First-principles data

FePd2Au [P4/mmm], (110) surface, 3.9 Å film / DFT-PBEsol / magnetic moment per atom 1.00 μ_B/atom
NaAu3ZrTe4 [P-43m], neutral Na vacancy, 36-atom cell, from the pure elements / DFT-PBEsol (remark: doubtful) / formation energy E_f 1.24 eV
MnFe3Co [Imm2], (100) surface, 3.6 Å film / DFT-PBEsol (remark: doubtful) / average distance from each atom to its closest neighbor 2.349 angstrom / slab thickness d between the centres of the outermost atoms 2.798 angstrom / minimum interatomic distance 2.270 angstrom
VP2S6 [R3], 2D sheet, 2 layers thick / DFT (LDA) / largest atomic spin magnetic moment 1.085 μ_B
monazite-type strontium selenate / DFT-PBEsol / mean atomic volume 14.4 Å³/atom; vs measured: volume 14.52 Å³/atom (diffraction)
In3GaAs3Sb [R3m], neutral indium on the antimony site, 32-atom simulation cell, with respect to the elemental phases / DFT-PBEsol (remark: doubtful) / formation energy E_f 1.19 eV
hafnium zirconium oxide Hf3ZrO2 [C2/m] / DFT-r2SCAN / formation energy -1.90 eV atom⁻¹
UGeTe [I4/mmm], neutral missing uranium atom, periodic cell with 30 atoms / DFT-PBEsol / mean outward relaxation of the nearest neighbours around the defect -0.090 angstrom / largest host-atom relaxation distance 0.171 angstrom
RbSO4F [P-1], Cl substituting for O (site 4 of 4), 1 in 16 / DFT-r2SCAN / substitutional energy 0.31 eV
Sr2CuCrO3S [P4/nmm] / DFT-HSE06 / magnetic moment per atom 0.38 μ_B/atom
BaAl2Si2 [I4/mmm], (101) surface, 4.0 Å film / DFT-PBEsol / density of states N(E) averaged over approximately EF ± 0.2 eV 0.466 states/eV per atom
Hf4Fe [I4/m], (100) surface, 3.8 Å film / r2SCAN+rVV10 / magnetic moment per atom 0.29 μ_B/atom
ScTi3 [Pmmn], (001) surface, 20.9 Å film / DFT (LDA) / density of states N(E) averaged over approximately EF ± 0.2 eV 1.328 states/eV per atom
BaSrTa2N2O4 [Cm] / SOGGA11-X / median photon energy of the optical transitions 9.007 eV
AgP2BiS6 [P-1], arsenic replacing sulfur (site 2 of 6), 1 out of 24 / DFT-HSE06 (remark: doubtful) / calculated widest DOS gap near the Fermi level EF 1.248 eV; vs measured: undoped AgP2BiS6 (P-1): band gap 1.7 eV (powder, 295 K, diffuse reflectance)
yttrium cadmium bismuth oxide YCd2BiO6 [R3], neutral missing bismuth atom, periodic cell with 40 atoms / BLYP / calculated energy gap between occupied and unoccupied states 0.000 eV